crystal	symmetry	system	theory	average volume per atom [A^3/atom]	experiment
tungsten molybdenum oxide WMoO₆	Pmn2₁	-	r2SCAN+rVV10	12	-
thallium copper scandium selenide TlCuSc₂Se₄	R3m	-	r2SCANh	24	-
LaThNi₄ intermetallic	P4/nmm	-	r2SCAN meta-GGA	18	-
IrPTe	Pbca	-	HSE06+D3	18	-
NdMg₂Rh intermetallic	Cmcm	-	r2SCAN meta-GGA	22	-
OsAl	P4/nmm	-	DFT (PBE)	14	-
LiLa₂Rh₃ intermetallic	R3̄m	-	r2SCAN meta-GGA	18	-
platinum silicide PtSi₅₃	F4̄3m	-	r2SCAN meta-GGA	20	-
potassium scandium telluride KScTe₂	R3̄m	-	r2SCAN+rVV10	32	-
ReRh₂Pt intermetallic	P4mm	-	r2SCAN meta-GGA	14	-
Th₂O₂TeS	P4mm	spin-restricted	r2SCAN meta-GGA	21	-
hexagonal BN	-	-	r2SCAN+rVV10	9	volume 9.04 Å³/atom (diffraction)